## orthorhombic CH$_{4}$N$_{2}$Se in Pmc2$_{1}$, orthorhombic
GW (G₀W₀@HSE06) results
calculated E$_{gap}$: 5.7 eV

## NbWMoS6 in Cm, on the lattice of NbWMoSe6
r2SCAN+rVV10 results
calculated E$_{gap}$: 0.0 eV

## 21H-SiC in P3m1
DD-RSH-CAM results
calculated E$_{gap}$: 2.8 eV
experiment: SiC (phase not stated): band gap 2.3 eV (298 K, one of two polymorphs)

## β-oxygen in R-3m, rhombohedral
PBEsol+D3 results
calculated E$_{gap}$: 1.4 eV

## monoclinic C$_{4}$H$_{12}$Br$_{4}$CuN$_{2}$ in C2/c, monoclinic
HISS results
calculated E$_{gap}$: 2.8 eV

## ZrPd5Ga in P4/mmm, +1% uniaxial strain along [001]
rMS-RPBEl results
calculated E$_{gap}$: 0.0 eV

## trigonal SrFeCr$_{2}$O$_{8}$ in P-3m1, trigonal, uniaxial [11-20] strain of -2%
HSE results
calculated E$_{gap}$: 0.0 eV

## C2N2O6S2 in C2/c
RS-DDH results
calculated E$_{gap}$: 7.2 eV

## YAgAl in Pnma
N12 results
calculated E$_{gap}$: 0.0 eV

## trigonal BAl$_{2}$P$_{2}$As in P3m1, trigonal
GGA-PBEsol results
calculated E$_{gap}$: 0.9 eV

## rhombohedral Al$_{7}$As$_{4}$Sb$_{3}$ in R3, rhombohedral, uniaxial [0001] strain of +0.8%
DFT-LDA results
calculated E$_{gap}$: 1.3 eV
experiment: Al7As4Sb3 (alloy, F-43m): band gap 1.64 eV (film, photocurrent spectrum)

## Mg3Cd2Zn3O8 in Cm
r²SCAN results
calculated E$_{gap}$: 1.0 eV

## Ir7Ni5 in Pmm2, on the lattice of Co7Ni5
GGA-PBEsol results
calculated E$_{gap}$: 0.0 eV

## trigonal ZrSnS$_{2}$Se$_{2}$ in P-3m1, trigonal
PBE0 results
calculated E$_{gap}$: 2.1 eV

## monoclinic ordered MgSe$_{0.5}$Te$_{0.5}$ in Cm, monoclinic, P3m1 ordered phase
MS2 results
calculated E$_{gap}$: 2.4 eV

## Ni4AgSn2Sb in I4/mmm
HISS results
calculated E$_{gap}$: 0.0 eV